* tetragonal Sn2GeC (P-4m2): PET-OMAD-S (machine-learned potential) E_mix (ref. SnC and SnGe, both F-43m) 192.3 meV per atom
* rhombohedral Ga4PAs3 (R3m): PBE calculated max. energy gap near E_F 0.789 eV, calculated ε(lowest unoccupied) − ε(highest occupied) 0.789 eV [measured: Ga4PAs3 (alloy, F-43m): band gap 1.72 eV (film, photoluminescence)]
* diamond cubic Si (Fd-3m), (001) surface, 8.2 Å film, hydrogen-capped: HSE06@PBE VBM depth below vacuum 5.52 eV
* cubic Ga4SbAs3 (P-43m): PBEsol shear modulus (VRH average) 38.49 GPa, Young's modulus (Voigt–Reuss–Hill average) 96.13 GPa, E_mix (ref. GaSb and GaAs, both F-43m) 25.11 meV per atom, Poisson's ratio (Voigt–Reuss–Hill average) 0.249, empirical Vickers hardness estimate 5.812 GPa, v_L (polycrystal) 4.624 km s⁻¹
* hexagonal In2TeSe (P63mc), atomically thin sheet, thickness of 2 layers: HSE06@PBE calculated band gap E_g 1.39 eV
* α-quartz silica: PBEsol a-axis lattice constant 4.959 angstrom, c-axis lattice parameter 5.453 angstrom, mass per unit volume 2.578 g/cc, mean NN distance 1.621 angstrom, smallest interatomic separation 1.621 angstrom [measured: a = 4.913, c = 5.405 Å (α-quartz), density 2.65 g/cm³ (α-quartz (low quartz))]
* alpha-diplatinum silicide, Ge(Si) center, 1 out of 8: PET-OMat-S (machine-learned potential) substitution energy E_sub 1.00 eV
* rhombohedral Sc2AlGaO6 (scandium aluminum gallium oxide) (R3): PBEsol E_mix (ref. ScAlO3 and ScGaO3, both R32) -2.568 meV per atom
* rhombohedral CoNi3Si4 (cobalt nickel silicide) (R3), Ge(Si) center (next to 1 Co, 6 Ni and 6 Si), 1 out of 16: PBE substitution energy E_sub 0.76 eV
* orthorhombic Nb2Zr2TiHfN6 (Amm2): revPBE DOS within ~0.4 eV of E_F 0.432 states/eV per atom
* Mg6Se2STe3 (P-62m): PBE shear modulus (VRH average) 23.25 GPa, Young's modulus (Voigt–Reuss–Hill average) 60.96 GPa, largest normal-mode wavenumber at the simulation cell's Brillouin-zone center 337.2 1/cm, E_mix (ref. Mg2STe and Mg2SeTe, both P-6m2) -0.306 meV per atom, Poisson's ratio (Voigt–Reuss–Hill average) 0.311, v_L (polycrystal) 4.453 km s⁻¹
* rock salt magnesium telluride (110) surface, d_slab = 16.7 Å: PBEsol VBM depth below vacuum 4.72 eV
* trigonal ZnCuSSe (11-20) surface (P3m1), d_slab = 3.8 Å: PBE DOS within ~0.2 eV of E_F 0.432 states/eV per atom
* Ti2AlC MAX phase (P63/mmc): optB88-vdW (remark: doubtful: it includes the strain energy of another functional's geometry) enthalpy of formation -0.80 eV per atom
* monoclinic Ga3AlNb2Sc2Sb4 (Cm): PBEsol mass per unit volume 7.141 g/cc, mean NN distance 2.805 angstrom, a-axis lattice constant 7.876 angstrom, b-axis lattice constant 7.912 angstrom, c-axis lattice parameter 7.711 angstrom, angle between the a and c axes of the conventional cell 104.8 deg
* monoclinic InGaSb2 (indium gallium antimonide) (Cm): PBE a-axis lattice constant 6.430 angstrom, b-axis lattice constant 5.824 angstrom, c-axis lattice parameter 6.393 angstrom, mass per unit volume 6.761 g/cc, mean NN distance 2.900 angstrom, angle between the a and c axes of the conventional cell 118.6 deg